First-principles data

crystal & space group & system & theory & remark & result & expt. \\
\hline
Mo2Cr3 & I4/mmm & - & DFT (r2SCAN) & - & average volume per atom 13.1 Å3/atom & - \\
TiVO$_{4}$ & P2$_{1}$2$_{1}$2$_{1}$ & - & DFT (PBEsol) & - & N(E) within ~0.4 eV of E$_{F}$ 0.318 states/eV per atom; spin polarization near the Fermi level 79.67 %; largest atomic spin magnetic moment 0.804 μ_B & - \\
RuCuZn2 & Pm-3m & - & rMS-RPBEl & - & N(E) within ~0.4 eV of E$_{F}$ 0.649 states/eV per atom; spin polarization near the Fermi level -15.47 %; largest atomic spin magnetic moment 0.895 μ_B & - \\
HfSiC2 & P-4m2 & - & DFT (r2SCAN) & - & average volume per atom 13.1 Å3/atom & - \\
Pd4In & Imma & - & DFT (r2SCAN) & - & ρ 11.23 g/cm³; mean distance to the closest neighbouring atom 2.666 angstrom; a-axis lattice constant 4.332 angstrom; length of lattice vector b 5.454 angstrom; unit-cell edge length c 13.53 angstrom; average distance from the Pd site to the atoms in its nearest-neighbour shell 2.831 angstrom & - \\
RhNi3Al4 & P4/mmm & - & DFT (r2SCAN) & - & average volume per atom 12.2 Å3/atom & - \\
Ta$_{4}$Re$_{3}$ & I4/mmm & - & DFT (PBEsol) & - & formation energy -0.39 eV per atom & - \\
RbLiH2Br2Cl2 & C2 & C2 order with 22% unlike pairs & DFT (r2SCAN) & - & average volume per atom 25.3 Å3/atom & - \\
AlPbSb & P$\bar{3}$m1 & - & DFT (PBEsol) & - & N(E) within ~0.2 eV of E$_{F}$ 0.183 states/eV per atom & - \\
Ta$_{4}$Os$_{2}$NiPdSn$_{4}$ & I$\bar{4}$ & - & DFT (r2SCAN) & - & average volume per atom 19.4 Å3/atom & - \\
Cd$_{6}$S$_{2}$SeTe$_{3}$ & C2/m & - & DFT (PBEsol) & - & N(E) within ~0.4 eV of E$_{F}$ 0.265 states/eV per atom & - \\
HfPt$_{2}$S$_{3}$Se$_{3}$ & P3m1 & - & DFT (r2SCAN) & - & electron effective mass 0.42 m_0 & - \\
AlSe & - & sheet, +2% biaxial strain in its plane & DFT (LDA) & - & energy difference ΔE with respect to the unstrained lattice 6.743 meV/atom; average in-plane stress (tensile positive) 1.803 N/m & - \\
CsTlIn2ICl3 & P1 & P1 order with 45% unlike pairs & HISS & - & computed band gap 3.22 eV & - \\
Cu$_{2}$CdGeS$_{3}$Se & Cm & - & hybrid DFT (HSE06) & - & computed band gap 1.46 eV & - \\
ilmenite-type magnesium metasilicate & - & uniaxial strain ∥ [1$\bar{1}$00]: -4.5% & DFT (PBEsol) & - & computed band gap 6.11 eV & unstrained MgSiO3 (enstatite, Pbca): band gap 8.8 eV (300 K, normal-incidence specular reflectance) \\
ordered Hf$_{0.5}$Ti$_{0.5}$Pd$_{2}$ & P4$_{2}$/mmc & - & OFR2 & doubtful: it includes the strain energy of another functional's geometry & formation energy -0.72 eV per atom & - \\
InAl$_{3}$P$_{3}$Sb & Pmm2 & uniaxial strain ∥ [001]: +1% & GW (G0W0 from PBE) & - & computed band gap 1.45 eV & - \\
C6H3I3 & P212121 & at 6 GPa & PET-MAD-S 1.6+D3(BJ) (machine-learned potential) & - & average volume per atom 14.2 Å3/atom & C6H3I3 (P212121) at ambient pressure: volume 18.62 Å³/atom (161 K, diffraction) \\
Cs2MgZnAg2S4 & C222 & - & DFT (r2SCAN) & - & strong optical absorption onset E$_{onset}$ at 10 μm⁻¹ 3.624 eV; reflectance R at λ = 589 nm 15.62 %; refractive index at 589 nm 2.307; optical extinction coefficient at a wavelength of 589 nm 0.000; refractive index at 193 nm 1.885; optical extinction coefficient at a wavelength of 193 nm 1.314 & - \\
CsGeI$_{2}$Br & Pmmm & - & PET-MAD-S 1.6 (machine-learned potential) & without LO-TO splitting & highest Γ-point phonon frequency 128 cm^-1 & - \\
Pt$_{3}$Cu$_{4}$Sn & C2/m & with the lattice vectors of Pt$_{3}$Pd$_{4}$Sn & optPBE-vdW & - & N(E) within ~0.2 eV of E$_{F}$ 0.348 states/eV per atom & - \\
tantalum phosphide & I4$_{1}$md & ε$_{biax}$ = +3% in the (100) plane, all other strains zero & HISS & - & computed band gap 0.00 eV & unstrained TaP (I41md): band gap 0 eV (metallic, no gap) \\
VHg & P21/m & on the lattice of VAu & DFT (PBEsol) & - & mean distance to the closest neighbouring atom 2.534 angstrom; average distance from the Hg site to its 12 nearest neighbors 2.861 angstrom & - \\